First-principles data

Al2 As2 Ga1 Sb1 [I-4m2, no. 119], at 6 GPa | DFT-PBE | cell volume per atom: 23.7 A^3/atom
K1 La1 O6 Ti2 [P4/mmm, no. 123], ε_biax = -1% in the (001) plane | DFT (LDA) | cell volume per atom: 11.3 A^3/atom
Ge1 O2 [I4_1/amd, no. 141] | DFT-PBEsol | cell volume per atom: 10.5 A^3/atom [experiment: Ge1 O2 (P42/mnm): volume = 9.26 Å³/atom (diffraction)]
wurtzite MgTe, ε_biax = +1% in the (11-20) plane | DFT-PBE | cell volume per atom: 34.8 A^3/atom [experiment: unstrained MgTe (P63mc): volume = 33.00 Å³/atom (diffraction)]
δ′-NbN [P6_3/mmc, no. 194], +1% uniaxial deformation along [0001] | optB88-vdW | cell volume per atom: 10.8 A^3/atom [experiment: unstrained NbN (P63/mmc): volume = 10.55 Å³/atom (diffraction)]
Al1 Cu2 Ir1 [R3m, no. 160], at 2.5 GPa | DFT-r2SCAN | cell volume per atom: 12.6 A^3/atom
As1 Ga2 N1 [R3m, no. 160] | MACE-MPA-0 (machine-learned potential) | cell volume per atom: 17.3 A^3/atom
Ni2GeSi [Pmn21], +2% biaxial strain in the (010) plane | PET-OMat-S (machine-learned potential) | cell volume per atom: 13.1 A^3/atom
Au2AsCl [R3m] | DFT-PBEsol | cell volume per atom: 23.0 A^3/atom
Al1 Ga1 In1 S6 Sc1 [R3, no. 146] | SevenNet-0 (machine-learned potential) | cell volume per atom: 20.0 A^3/atom
delta3-MoN, -1.5% uniaxial deformation along [0001] | DFT-PBEsol | cell volume per atom: 9.8 A^3/atom [experiment: unstrained MoN (P63mc): volume = 10.01 Å³/atom (diffraction)]
B4 Co3 Fe1 [Pm, no. 6], +1.5% uniaxial deformation along [001] | DFT-PBE | cell volume per atom: 7.8 A^3/atom